{"formula": "Pt2CuB", "sg": "P-3m1", "xc": "DFT-PBEsol", "remark": "without LO-TO splitting", "highest optical phonon frequency at Γ [cm-1]": 511}
{"formula": "CuAlTe2 (copper aluminum telluride)", "sg": "I-42d", "case": "-1.5% (100) biaxial strain", "xc": "DFT-r2SCAN", "remark": "without LO-TO splitting", "highest optical phonon frequency at Γ [cm-1]": 322}
{"formula": "CTi2", "sg": "P-3m1", "xc": "GFN1-xTB (tight binding)", "remark": "without LO-TO splitting", "highest optical phonon frequency at Γ [cm-1]": 442}
{"formula": "Mo-Co compound MoCo2", "sg": "Cmcm", "xc": "MACE-MPA-0 (machine-learned potential)", "remark": "without LO-TO splitting", "highest optical phonon frequency at Γ [cm-1]": 207}
{"formula": "Mg2V3O8 (magnesium vanadium oxide)", "sg": "P63mc", "xc": "DFT-PBEsol", "remark": "doubtful: the cells may differ in a second way, such as a distortion that only some of them made, so their differences needn't come from the stated change; without LO-TO splitting", "highest optical phonon frequency at Γ [cm-1]": 777}
{"formula": "Cd2PAt", "sg": "I-42d", "xc": "PET-MAD-S 1.6+D3(BJ) (machine-learned potential)", "remark": "without LO-TO splitting", "highest optical phonon frequency at Γ [cm-1]": 359}
{"formula": "Pb2HfO4", "sg": "P42/mbc", "xc": "DFT-r2SCAN", "remark": "without LO-TO splitting", "highest optical phonon frequency at Γ [cm-1]": 651}
{"formula": "Li2ZnCl2Br2", "sg": "Cmmm", "xc": "PBEsol+D3(BJ)", "remark": "without LO-TO splitting", "highest optical phonon frequency at Γ [cm-1]": 370}
{"formula": "hexagonal BN", "case": "+1.5% axial strain in the [1-100] direction", "xc": "DFT (LDA)", "remark": "without LO-TO splitting", "highest optical phonon frequency at Γ [cm-1]": 1369, "experiment": "unstrained BN (hexagonal, AA' stacking, P63/mmc): highest zone-centre phonon 1367 cm⁻¹ (infrared spectroscopy)"}
{"formula": "Ni-Ag compound Ni5Ag", "sg": "P4/mmm", "xc": "DFT-r2SCAN", "remark": "without LO-TO splitting", "highest optical phonon frequency at Γ [cm-1]": 287}
{"formula": "La-Cu-Ga-Al compound La2CuGaAl6", "sg": "P4mm", "xc": "PET-OMat-S (machine-learned potential)", "remark": "without LO-TO splitting", "highest optical phonon frequency at Γ [cm-1]": 335}
{"formula": "BaSrAg2P2 (barium strontium silver phosphide)", "sg": "P-3m1", "case": "-3.6% biaxial (0001) strain at constant perpendicular cell length", "xc": "DFT-PBEsol", "remark": "without LO-TO splitting", "highest optical phonon frequency at Γ [cm-1]": 300}
{"formula": "Ba-Mg-Al-Sn compound BaMgAlSn2", "sg": "I-4m2", "case": "+0.75% shear, axes [001] and [100]", "xc": "DFT-HSE06", "remark": "without LO-TO splitting", "highest optical phonon frequency at Γ [cm-1]": 245}
{"formula": "MoCu2Al", "sg": "P63/mmc", "xc": "DFT-PBEsol", "remark": "without LO-TO splitting", "highest optical phonon frequency at Γ [cm-1]": 357}
{"formula": "VRu3B", "sg": "Pm-3m", "xc": "SevenNet-0 (machine-learned potential)", "remark": "without LO-TO splitting", "highest optical phonon frequency at Γ [cm-1]": 516}
{"formula": "Ag2SiS3", "sg": "Cc", "case": "-3% axial strain in the [010] direction", "xc": "DFT-r2SCAN", "remark": "without LO-TO splitting", "highest optical phonon frequency at Γ [cm-1]": 580}
{"formula": "Pb4GeSn3", "sg": "Cmm2", "xc": "DFT-r2SCAN", "remark": "without LO-TO splitting", "highest optical phonon frequency at Γ [cm-1]": 189}
{"formula": "Ta-Nb-Re compound Ta3NbRe2", "sg": "P4/mmm", "xc": "DFT-PBEsol", "remark": "without LO-TO splitting", "highest optical phonon frequency at Γ [cm-1]": 237}
{"formula": "Ca-Y-Ni compound CaYNi2", "sg": "P4/mmm", "case": "fixed CaYPt2 cell", "xc": "DFT-r2SCAN", "remark": "without LO-TO splitting", "highest optical phonon frequency at Γ [cm-1]": 194}
{"formula": "Mg2Rh", "sg": "C2/c", "xc": "DFT-PBEsol", "remark": "without LO-TO splitting", "highest optical phonon frequency at Γ [cm-1]": 379}
{"formula": "fergusonite LaNbO4", "sg": "C2/c", "case": "-1% biaxial strain in the (010) plane", "xc": "DFT-r2SCAN", "remark": "without LO-TO splitting", "highest optical phonon frequency at Γ [cm-1]": 808, "experiment": "LaNbO4 (C2/c): highest zone-centre phonon 803 cm⁻¹ (at room temperature, by Raman spectroscopy, on a polycrystal)"}
{"formula": "SnSiO3", "sg": "R-3", "xc": "DFT-r2SCAN", "remark": "without LO-TO splitting", "highest optical phonon frequency at Γ [cm-1]": 807}
{"formula": "CuPb2As3 (copper lead arsenide)", "sg": "Cc", "case": "+3% (010) biaxial strain", "xc": "DFT-PBEsol", "remark": "without LO-TO splitting", "highest optical phonon frequency at Γ [cm-1]": 233}
{"formula": "W-Pt compound WPt2", "sg": "I4/mmm", "xc": "GAM", "remark": "without LO-TO splitting", "highest optical phonon frequency at Γ [cm-1]": 179}
{"formula": "BaCu2O2 (barium copper oxide)", "sg": "I41/amd", "case": "+4.5% shear, axes [001] and [100]", "xc": "DFT-r2SCAN", "remark": "without LO-TO splitting", "highest optical phonon frequency at Γ [cm-1]": 613}
{"formula": "Sc3HfSb2C2", "sg": "P3m1", "xc": "SevenNet-l3i5 (machine-learned potential)", "remark": "without LO-TO splitting", "highest optical phonon frequency at Γ [cm-1]": 471}
{"formula": "Ti-Pt-Al compound TiPt2Al", "sg": "Fm-3m", "xc": "PET-OMAD-S (machine-learned potential)", "remark": "without LO-TO splitting", "highest optical phonon frequency at Γ [cm-1]": 271}
{"formula": "NaAgCdSnS4", "sg": "I-4", "xc": "DFT-PBEsol", "remark": "without LO-TO splitting", "highest optical phonon frequency at Γ [cm-1]": 337}
{"formula": "TaP (tantalum phosphide)", "sg": "Pnma", "xc": "GAM", "remark": "doubtful: it relaxed to a cell whose proportions differ from the given one's by over 8%; without LO-TO splitting", "highest optical phonon frequency at Γ [cm-1]": 425, "experiment": "TaP (non-centrosymmetric body-centred tetragonal (NbAs type), I41md): highest zone-centre phonon 410.9 cm⁻¹ (single crystal, 300 K, polarized micro-Raman)"}
{"formula": "CsYSnCl6 (cesium yttrium tin chloride)", "sg": "P312", "case": "-2.25% biaxial (0001) strain at constant perpendicular cell length", "xc": "DFT-PBEsol", "remark": "without LO-TO splitting", "highest optical phonon frequency at Γ [cm-1]": 259}
{"formula": "Ti-Pt compound TiPt3", "sg": "I4/mmm", "xc": "DFT-r2SCAN", "remark": "without LO-TO splitting", "highest optical phonon frequency at Γ [cm-1]": 185}
{"formula": "Ca2PH", "sg": "P-3m1", "xc": "PET-MAD-S 1.6 (machine-learned potential)", "remark": "without LO-TO splitting", "highest optical phonon frequency at Γ [cm-1]": 623}